| Formula | Symmetry | System | measured | Method | Atomic volume [Å³/atom] |
|---|---|---|---|---|---|
| lithium bismuthate | R-3c, no. 167 | at p = 2.5 GPa | - | r2SCAN | 11.6 |
| gray antimony (Sb) | - | -1% (0001) biaxial strain | unstrained Sb (R-3m): volume 29.96 Å³/atom (4 K, diffraction) | SCAN | 29.7 |
| W9Zr | P-6m2, no. 187 | - | - | PET-MAD-S 1.6 (machine-learned potential) | 16.8 |
| Cd2ZnS2Se | P3m1, no. 156 | - | - | PET-OMAD-S (machine-learned potential) | 23.9 |
| AlSb | F-43m | -1.5% biaxial strain in the (001) plane | unstrained AlSb (F-43m): volume 28.86 Å³/atom (diffraction) | r2SCAN+rVV10 | 28.9 |
| ScInO3 | R32 | - | - | PBEsol | 12.2 |
| CoRu3Si4 | Pm, no. 6 | at p = 6 GPa | - | PET-OMat-S (machine-learned potential) | 12.8 |
| RuAl2 | I4/mmm, no. 139 | - | - | MACE-MPA-0 (machine-learned potential) | 13.8 |
| Ni2In3 | P-3m1, no. 164 | +1.5% (11-20) biaxial strain | unstrained Ni2In3 (P-3m1): volume 17.65 Å³/atom (diffraction) | LDA | 17.2 |
| TiSn2S4Se2 | P-3m1, no. 164 | -1.6% (0001) biaxial strain | - | PBE+D3(BJ) | 21.7 |
| PNbSe4 | Cmmm, no. 65 | - | - | PET-OMat-S (machine-learned potential) | 23.8 |
| ZrTi3Si3Ge | Pm, no. 6 | +1.5% (010) biaxial strain | - | PBE | 16.4 |